Simulation summary

Q: What does HSE06@PBE give for an ultrathin sheet of SnMgO₂ (remark: doubtful)?
A: The CBM depth below vacuum is 1.13 eV.

Q: What does PBE give for Ni3Cu3Sn2 (R-3m) (at 10 GPa)?
A: The ΔV/V0 is -6.154 %.

Task: estimate the GW (G0W0 from PBE) result for Al₂AsSb (P-4m2) (uniaxial strain ε = -1% along [110]).
Answer: computed Eg^dir 1.185 eV

Q: What does GW (G0W0 from PBE) give for GeSi₃O₈ (P2/m) ((001)-plane biaxial strain: +2%)?
A: The computed E_gap is 5.63 eV.

Q: What does PBEsol give for Ta2NbC3 (Amm2) (on the lattice of Ta2NbN3)?
A: The density of states within about 0.2 eV of the Fermi energy is 0.711 states/eV per atom.

Task: estimate the PBEsol result for Cs₂SiF₆ (Fm-3m) (uniaxial strain ε = -1% along [111]).
Answer: energy relative to the unstrained structure 0.163 meV per atom and uniaxial tensile stress (negative in compression) -0.185 GPa

Q: What does PBEsol give for MnCrC2 (Amm2)?
A: The ΔEf is 0.31 eV per atom.

Q: What does PBE give for AgNbO₃ (R3c)?
A: The atomic volume is 12.6 Å^3/atom.
In experiments on AgNbO3 (Pbcm), the volume is 12.15 Å³/atom (292 K, diffraction).

Q: What does SevenNet-l3i5 (machine-learned potential) give for LaS (Fm-3m) (cell parameters taken from LuS)?
A: The GH is 42.17 GPa, the E_VRH is 117.7 GPa, the elastic tensor component C11 is 461.8 GPa, the elastic tensor component C12 is 51.57 GPa, the elastic tensor component C44 is 1.02 GPa and the polycrystalline Poisson's ratio ν (Hill average) is 0.396.

Task: estimate the optB88-vdW result for ZnSnN₂ (R3m).
Answer: computed E_gap 0.00 eV

Q: What does PBEsol+D3 give for an ultrathin sheet of NaBiCl₄ (both in-plane lattice constants changed by +2%)?
A: The VBM depth below vacuum is 7.45 eV.

Q: What does PBE give for rock-salt HfN (Fm-3m) (remark: without LO-TO splitting)?
A: The highest-frequency Γ mode without LO–TO splitting is 485 cm^-1.

Q: What does vdW-DF give for BaMg₁₄Ga (Amm2) ((010)-plane biaxial strain: -1%)?
A: The computed E_gap is 0.00 eV.

Q: What does LAK give for TaHfN (P4/nmm)?
A: The density of states within about 0.2 eV of the Fermi energy is 0.389 states/eV per atom.

Q: What does r2SCAN give for Co₂RuPtSi₈ (Pmm2)?
A: The density of states within about 0.4 eV of the Fermi energy is 0.346 states/eV per atom.

Task: estimate the r2SCAN result for AuIn₄ (Ccce) ((010)-plane biaxial strain: +2%).
Answer: density of states within about 0.2 eV of the Fermi energy 0.374 states/eV per atom and mean in-plane stress σ∥ (positive = tensile) 1.206 GPa

Q: What does PBE give for PbPt₂S₂Te (P-4m2) (+1.6% biaxial (100) strain at constant perpendicular cell length)?
A: The mean nearest-neighbor separation is 2.490 Å, the shortest Te–X distance (X in the first shell) is 2.575 Å and the longest center-to-vertex distance in the Te coordination polyhedron is 2.578 Å.

Task: estimate the PBE+D3(BJ) result for W₂MoReTe₈ (Pm).
Answer: ΔEf -0.10 eV per atom

Q: What does LDA give for CrSBr (Pmmn) (remark: doubtful: the gap is so narrow that the bands may be crossed or inverted)?
A: The computed E_gap is 0.11 eV.
Experiment gives it a band gap of 1.54 eV (FeOCl-type layered, scanning tunnelling spectroscopy).

Q: What does PBE give for rock salt LiCl (uniaxial strain ε = -2% along [111])?
A: The atomic volume is 17.0 Å^3/atom.
Experimentally, unstrained LiCl (Fm-3m) has a volume of 17.00 Å³/atom (diffraction).

Task: estimate the PBE result for rock salt BaTe (Fm-3m) (uniaxial strain ε = -2.4% along [001]) (remark: without LO-TO splitting).
Answer: highest-frequency Γ mode without LO–TO splitting 107 cm^-1

Q: What does HSE06 give for wurtzite MgTe (P6₃mc) (under an applied pressure of 3 GPa)?
A: The computed Eg^dir is 3.497 eV.
Experiment gives MgTe (β, wurtzite, P63mc) at ambient pressure a band gap of 3.49 eV (direct).

Q: What does PET-MAD-S 1.6 (machine-learned potential) give for orthorhombic PtSi (Pnma) (remark: without LO-TO splitting)?
A: The highest-frequency Γ mode without LO–TO splitting is 382 cm^-1.

Task: estimate the r²SCAN+D3(BJ) result for MoO₂ (Fm-3m).
Answer: magnetic moment 0.67 μB per atom

Task: estimate the PET-OMAD-S (machine-learned potential) result for Ta₃Nb₂N₅ (Amm2).
Answer: GH 197.1 GPa, E_VRH 487.2 GPa, polycrystalline Poisson's ratio ν (Hill average) 0.236, longitudinal wave velocity of the polycrystalline aggregate 6.770 km/s, transverse sound velocity vt of the polycrystalline aggregate 3.979 km/s and Debye temperature derived from elastic moduli 596.7 K

Q: What does PBE give for InCu₇O₄ (P2/m)?
A: The shortest Cu–X distance (X in the first shell) is 1.858 Å and the longest center-to-vertex distance in the Cu coordination polyhedron is 1.891 Å.

Task: estimate the SCAN result for BiNb2SbS4 (P-3m1).
Answer: density of states within about 0.2 eV of the Fermi energy 0.216 states/eV per atom

Q: What does r2SCAN give for Ga6AsSb5 (P3m1) (remark: doubtful: it includes the strain energy of another functional's geometry)?
A: The ΔEf is -0.24 eV per atom.

Task: estimate the CHGNet 0.3.0 (machine-learned potential) result for HfVO₄ (R-3m).
Answer: elastic tensor component C11 300.0 GPa, elastic tensor component C12 213.9 GPa, elastic tensor component C13 221.0 GPa, elastic tensor component C33 335.5 GPa and elastic tensor component C44 120.4 GPa

Task: estimate the PBEsol result for HfTiSnSiO8 (I-4m2) (at 16 GPa) (remark: doubtful).
Answer: electron effective mass 1.92 mₑ

Task: estimate the r2SCAN result for ZnV₂O₆ (C2) ((001)-plane biaxial strain: +0.75%).
Answer: harmonic mean of the directional hole effective masses 2.424 mₑ

Q: What does LDA give for HfFe₆Ga₆ (Immm) (+3% biaxial (001) strain at constant perpendicular cell length)?
A: The mean nearest-neighbor separation is 2.497 Å, the shortest Fe–X distance (X in the first shell) is 2.437 Å and the longest center-to-vertex distance in the Fe coordination polyhedron is 2.600 Å.